DFT results

AgNi₂Mn₃P₃ (Amm2, No. 38), -1.6% (001) biaxial strain | GGA-PBEsol | maximum first-shell bond length around silver 2.885 Å | strain along the (001) plane normal 2.305 %
InHg₂AgY₄ (R-3m, No. 166), +1.12% shear, axes [0001] and [11-20] | PET-OMat-S (machine-learned potential) | energy relative to the unstrained structure 0.195 meV atom⁻¹ | τ 0.219 GPa
TaZn2 (Fd-3m) | PET-MAD-S 1.6 (machine-learned potential) | formation energy from the elements -0.17 eV atom⁻¹
NaInO (P4/mmm, No. 123), -2.4% (001) biaxial strain | LDA | V/N 15.1 Å³ per atom
GaN (P63/mmc) | rVV10 | ρ 4.357 g/cm³ | nearest-neighbor distance averaged over all atoms 1.868 Å | unit cell dimension a 3.235 Å | cell parameter along the c axis 7.042 Å | average distance from the Ga site to its 3 nearest neighbors 1.868 Å; vs observed: GaN (zincblende, wurtzite): density 6.1 g/cm³ (300 K)
AlInMgO₄ (R3m, No. 160), -1% strain applied along the [1-100] axis | PBE+D3(BJ) | electron effective mass 0.30 m_0
KFeHf2O6 (Amm2) | PBE+U | directional harmonic mean hole mass ⟨1/m_h*⟩⁻¹ 1.790 m_0 | largest atomic spin magnetic moment 4.163 Bohr magnetons
rock-salt ZrP, at 5 GPa | optB88-vdW (remark: without LO-TO splitting) | highest-frequency Γ mode without LO–TO splitting 332 cm^-1
TiHfAs₂Br₂, two-dimensional crystal, +1% equibiaxial in-plane strain | GGA-PBE | calculated smallest valence-to-conduction band gap at the same k-point 1.378 eV
Pb₂GeGa₅ (P3m1, No. 156) | BLYP (remark: doubtful: it includes the strain energy of another functional's geometry) | formation energy from the elements 0.10 eV atom⁻¹
sinoite (Si₂N₂O), -1.6% (001) biaxial strain | GGA-PBEsol | unit cell dimension a 8.788 Å | b-axis length 5.432 Å | cell parameter along the c axis 4.883 Å | ρ 2.854 g/cm³ | nearest-neighbor distance averaged over all atoms 1.665 Å | minimum first-shell distance around O 1.627 Å; vs observed: Si2N2O (Cmc21): a = 8.843, b = 5.473, c = 4.835 Å (on the paper's own axes); unstrained Si2N2O (Cmc21): density 2.8 g/cm³ (theoretical (fully dense) density)
MnFePtNi (Pmmm), +1.6% uniaxial strain along [100] | GGA-PBE | net magnetization 1.77 μB per atom
TiTaO₄ (P-42₁m, No. 113), lattice fixed to that of TaNbO₄ | GGA-PBEsol | largest atomic spin magnetic moment 0.220 Bohr magnetons
β-AlLi, +1% (111) biaxial strain | GGA-PBE (remark: without LO-TO splitting) | highest-frequency Γ mode without LO–TO splitting 382 cm^-1
Al₃Cu₂Ag (P4/mmm, No. 123) | GGA-PBE | density of electronic states g(E) within roughly 0.2 eV on either side of the Fermi level 0.341 states/eV per atom
NiAgAsI (R3m, No. 160) | GGA-PBE | V/N 22.4 Å³ per atom
Zn₄CdMgO₆ (P2/m, No. 10), +1.6% biaxial strain in (001), no Poisson relaxation | HSE06@PBE | calculated smallest valence-to-conduction band gap at the same k-point 2.536 eV
AlInPAs (R3m, No. 160), +1% (0001) biaxial strain | GFN1-xTB (tight binding) | lowest optical-branch frequency at the BZ center (negative for an imaginary mode) 15.18 cm^-1
α-quartz GeO₂ | GGA-PBEsol (remark: doubtful) | nearest-neighbor distance averaged over all atoms 1.752 Å | average distance from the Ge site to its 4 nearest neighbors 1.755 Å
MgZnBiI (P3m1) | LDA | c11 37.75 GPa | c12 44.98 GPa | c13 18.39 GPa | c33 28.28 GPa | c44 5.37 GPa
GaInO₃ (I4/mcm, No. 140), at 5 GPa | GGA-PBEsol | electron effective mass 0.15 m_0
RuHfBa₂O₆ (P4/mmm, No. 123), -0.8% (001) biaxial strain | LAK (remark: not the ground state) | net magnetization 0.20 μB per atom
CoFeSeTe (Pmm2, No. 25) | rev-vdW-DF2 | V/N 19.6 Å³ per atom
SnAu₂Ag (Pmm2, No. 25), +3.6% strain applied along the [010] axis | r²SCAN | density of electronic states g(E) within roughly 0.2 eV on either side of the Fermi level 0.272 states/eV per atom
FeOCl (P2/c, No. 13), ε = -1.5% along [100], all other strain components zero | LDA+U | net magnetization 0.00 μB per atom
perovskite-type Mn₄C (Pm-3m, No. 221), -3% biaxial strain in (111), no Poisson relaxation | SevenNet-l3i5 (machine-learned potential) | energy relative to the unstrained structure 15.73 meV atom⁻¹ | mean biaxial stress (tension positive) -9.791 GPa
Mg2TiSiO6 (Cm) | AM05 | θ_D from elastic constants 639.2 K
Co2PAs2Cl (P21) | GGA-PBEsol | minimum first-shell distance around As 2.233 Å | maximum first-shell bond length around arsenic 2.577 Å
Sn₂CdMgO₄ (P4mm, No. 99) | LDA | calculated smallest valence-to-conduction band gap at the same k-point 1.413 eV
Ni₂PtPd (R-3m, No. 166) | PET-OMat-S (machine-learned potential) | bulk modulus 197 GPa
cubic K₂TeCl₆ (Fm-3m, No. 225), at 1 GPa | B3LYP | calculated electronic band gap 3.48 eV
NiAuPd₂Ge₂ (P-6m2, No. 187) | GGA-PBEsol | V/N 14.7 Å³ per atom